{"formula": "Pb2Sc2Se5", "sg": "P-3m1", "xc": "rev-vdW-DF2", "remark": "doubtful: the gap is so narrow that the bands may be inverted", "conduction-band effective mass [mₑ]": 1.05}
{"formula": "Li₂TeO₄", "sg": "#63", "xc": "GGA-PBEsol", "mean atomic volume [Å^3/atom]": 12, "experimental value": "Li2TeO4 (P4122): volume 10.82 Å³/atom (diffraction)"}
{"formula": "ZrNbN₂", "sg": "#187", "xc": "DFT-LDA", "mean atomic volume [Å^3/atom]": 11}
{"formula": "TiSi₂C₃", "sg": "#119", "xc": "r2SCAN meta-GGA", "mh* (harmonic average over directions) [mₑ]": 0.701, "isotropic shear modulus μ (Hill approximation) [GPa]": 96.10, "isotropic Young's modulus in the Voigt–Reuss–Hill (VRH) scheme [GPa]": 248.9, "second-order elastic constant C11 [GPa]": 424.0, "second-order elastic constant C12 [GPa]": 44.64}
{"formula": "Hg₂Zn₄Se₃Te₃", "sg": "#156", "case": "[112̄0], [0001] shear strain component = +6.75%", "xc": "Stillinger-Weber (force field)", "wavenumber of the lowest-lying optical phonon at the Brillouin zone centre (negative if imaginary) [cm-1]": 25.10}
{"formula": "TiV₂NbO₈", "sg": "#65", "xc": "RPBE", "net magnetization [Bohr magnetons per atom]": 0.2}
{"formula": "wurtzite AlN", "sg": "P63mc", "xc": "PBE0", "calculated direct band gap [eV]": 6.280, "experimental value": "band gap 6.0 eV (direct)"}
{"formula": "Ga2AlSb3", "sg": "P3m1", "xc": "GGA-PBE", "isotropic shear modulus μ (Hill approximation) [GPa]": 27.91, "isotropic Young's modulus in the Voigt–Reuss–Hill (VRH) scheme [GPa]": 69.33, "second-order elastic constant C11 [GPa]": 86.01, "second-order elastic constant C12 [GPa]": 26.24, "second-order elastic constant C13 [GPa]": 20.72, "second-order elastic constant C33 [GPa]": 95.61}